Simulation summary

In the lab, CaMg2Sb2 (P-3m1) shows a = 4.66, c = 7.58 Å (Al2CaSi2 type, X-ray diffraction) and a density of 3.95 g/cm³ (Al2CaSi2 type, direct density measurement). We ran PBE on CaMg2Sb2 (P-3m1) and found that its unit-cell parameter a is 4.689 Å, its c is 7.583 Å, its density is 3.821 g/cm³, its nearest-neighbor distance averaged over all atoms is 2.951 Å, its shortest Sb nearest-neighbour distance is 2.869 Å and its first-shell Sb bond distance (max.) is 3.279 Å.
We ran PBE on Co3ZnF8 (P2/m) (uniaxial strain ∥ [010]: +3%) and found that its unit-cell parameter a is 4.681 Å, its unit-cell edge length b is 3.318 Å, its c is 9.361 Å, its density is 4.501 g/cm³, its nearest-neighbor distance averaged over all atoms is 2.015 Å and its shortest F nearest-neighbour distance is 2.008 Å.
When In3AlO6 (R3) is calculated with PBE, the unit-cell parameter a is 5.392 Å, the c is 14.26 Å, the density is 6.485 g/cm³, the nearest-neighbor distance averaged over all atoms is 2.017 Å, the shortest In nearest-neighbour distance is 2.131 Å and the first-shell In bond distance (max.) is 2.309 Å.
Experiment gives TiPt3 (Pm-3m) a = 3.898 Å (L1_2, 298 K). We ran PBE on L12 TiPt3 and found that its unit-cell parameter a is 3.946 Å, its density is 17.11 g/cm³ and its nearest-neighbor distance averaged over all atoms is 2.791 Å.
When ScVC2 (R-3m) (+1.2% biaxial strain in the (10-10) plane) is calculated with PBE, the unit-cell parameter a is 3.061 Å, the c is 15.60 Å, the density is 4.675 g/cm³, the nearest-neighbor distance averaged over all atoms is 2.149 Å, the shortest V nearest-neighbour distance is 2.104 Å and the first-shell V bond distance (max.) is 2.125 Å.
When VSiC2 (P63mc) (uniaxial strain ∥ [1-100]: -0.75%) is calculated with r2SCAN, the unit-cell parameter a is 3.083 Å, the c is 10.52 Å, the density is 3.933 g/cm³, the nearest-neighbor distance averaged over all atoms is 1.900 Å, the shortest Si nearest-neighbour distance is 1.872 Å and the first-shell Si bond distance (max.) is 1.922 Å.
We ran PBEsol on Pb2ZrSnO6 (R3m) and found that its unit-cell parameter a is 5.819 Å, its c is 14.48 Å, its density is 8.452 g/cm³ and its nearest-neighbor distance averaged over all atoms is 2.119 Å.
We ran PBEsol on ScGaO3 (P63/mmc) and found that its unit-cell parameter a is 3.289 Å, its c is 11.73 Å, its density is 4.915 g/cm³, its nearest-neighbor distance averaged over all atoms is 1.968 Å, its shortest Sc nearest-neighbour distance is 2.137 Å and its first-shell Sc bond distance (max.) is 2.137 Å.
As measured, Ni3P2O8 (P21/c) has a = 5.831, b = 4.698, c = 10.11 Å (powder X-ray Rietveld refinement, on the paper's own axes). We ran PBEsol on sarcopside-type Ni3P2O8 (P21/c) and found that its unit-cell parameter a is 5.770 Å, its unit-cell edge length b is 4.664 Å, its c is 10.06 Å, its density is 4.490 g/cm³, its nearest-neighbor distance averaged over all atoms is 1.660 Å and its angle between the a and c axes of the conventional cell is 91.12 deg.
Experiment gives unstrained BaSb2O6 (P-31m) a = 5.304, c = 5.76 Å (lower of two quoted experimental values). We ran PBE on barium antimonate (BaSb2O6) (P-31m) (+1.2% (0001) biaxial strain) and found that its unit-cell parameter a is 5.455 Å, its c is 5.781 Å, its density is 5.315 g/cm³, its nearest-neighbor distance averaged over all atoms is 2.115 Å, its shortest Ba nearest-neighbour distance is 2.746 Å and its first-shell Ba bond distance (max.) is 2.746 Å.
We ran rev-vdW-DF2 on WMo3Te8 (Imm2) (uniaxial strain ∥ [010]: -2.4%) and found that its unit-cell parameter a is 3.543 Å, its unit-cell edge length b is 27.46 Å, its c is 6.137 Å, its density is 8.301 g/cm³, its nearest-neighbor distance averaged over all atoms is 2.730 Å and its shortest W nearest-neighbour distance is 2.731 Å.
When NaTi2V6O13 (P1) is calculated with PBE+U, the unit-cell parameter a is 6.526 Å, the unit-cell edge length b is 6.556 Å and the c is 6.605 Å.
When Ni4GeSi (Pmc21) (-1.6% (100) biaxial strain) is calculated with PBEsol, the unit-cell parameter a is 3.800 Å, the unit-cell edge length b is 6.994 Å, the c is 4.904 Å, the density is 8.548 g/cm³, the nearest-neighbor distance averaged over all atoms is 2.313 Å and the shortest Si nearest-neighbour distance is 2.261 Å.
When InGaP2 (R3m) (-1% biaxial strain in the (0001) plane) is calculated with PBE, the unit-cell parameter a is 4.012 Å, the c is 40.05 Å, the density is 4.399 g/cm³, the nearest-neighbor distance averaged over all atoms is 2.438 Å, the shortest In nearest-neighbour distance is 2.512 Å and the first-shell In bond distance (max.) is 2.574 Å.
We ran PBEsol on MgZnO2 (R3m) and found that its unit-cell parameter a is 3.231 Å, its c is 31.52 Å, its density is 4.253 g/cm³, its nearest-neighbor distance averaged over all atoms is 1.972 Å, its shortest O nearest-neighbour distance is 1.965 Å and its first-shell O bond distance (max.) is 1.982 Å.
When GeSi4C (P3m1) (+2% biaxial strain in the (0001) plane) is calculated with PBEsol, the unit-cell parameter a is 3.684 Å, the c is 8.973 Å, the density is 3.101 g/cm³, the nearest-neighbor distance averaged over all atoms is 2.152 Å, the shortest Si nearest-neighbour distance is 1.902 Å and the first-shell Si bond distance (max.) is 2.385 Å.